We ran PBEsol on HfZrSi2 (P4/mmm) (+2% uniaxial strain along [100]) and found that its density of states within about 0.2 eV of the Fermi level is 0.247 states/eV per atom, its mean Fermi velocity is 3.813 10⁵ m/s, its energy relative to the unstrained cell is 2.138 meV/atom and its uniaxial stress, positive in tension is 1.436 GPa.
When orthorhombic Ta3Co5 (#65) is calculated with EAM (force field) (remark: doubtful: it relaxed to a cell whose proportions differ from the given one's by over 8%), the volume is 13.1 Å³/atom.
We ran SevenNet-0 (machine-learned potential) on a sheet of CdSn5O6 (+1.6% biaxial strain in its plane) and found that its energy relative to the unstrained cell is 3.583 meV/atom and its mean in-plane stress, positive in tension is 0.899 N/m.
We ran PET-OMat-S (machine-learned potential) on tetragonal Fe2IrAl3 (#123) and found that its volume is 12.5 Å³/atom.
We ran SCAN+rVV10 on cubic lead polonide (#216) and found that its volume is 48.0 Å³/atom. In experiments on PbPo (Fm-3m), the volume is 35.77 Å³/atom (diffraction).
When cubic potassium tantalum oxide is calculated with r2SCAN, the electron effective mass is 0.42 m_e. As measured, it has an electron mass of 0.8 m_e (perovskite, density-of-states, Seebeck coefficient).
When tetragonal Ga2Mg5Bi (#139) (ε_biax = +1.6% in the (001) plane) is calculated with v2-sregTM, the density of states within about 0.2 eV of the Fermi level is 0.406 states/eV per atom.
When cubic MgZr3N (#221) is calculated with PBEsol, the lowest optical phonon at the zone centre (negative if imaginary) is 176.0 cm⁻¹.
When hexagonal TiSiC2 (#186) is calculated with PBEsol, the lowest optical phonon at the zone centre (negative if imaginary) is 75.72 cm⁻¹.
We ran PBEsol on rhombohedral Li7TaO6 (#146) and found that its hole mass (harmonic mean over directions) is 1.146 m_e.
We ran PBEsol+DMFT on cubic MgNi2Al (#225) and found that its largest lasting moment of a d shell in the paramagnet is 0.072 μB, its largest instantaneous moment of a d shell is 0.914 μB and its mass enhancement of the quasiparticles is 1.244.
We ran r2SCAN+D3(BJ) on Ti4S2Se5Te (P3m1) and found that its reflectance at 589 nm is 38.92 %, its refractive index at 589 nm is 2.474, its extinction coefficient at 589 nm is 2.033, its refractive index at 193 nm is 1.264 and its extinction coefficient at 193 nm is 1.696.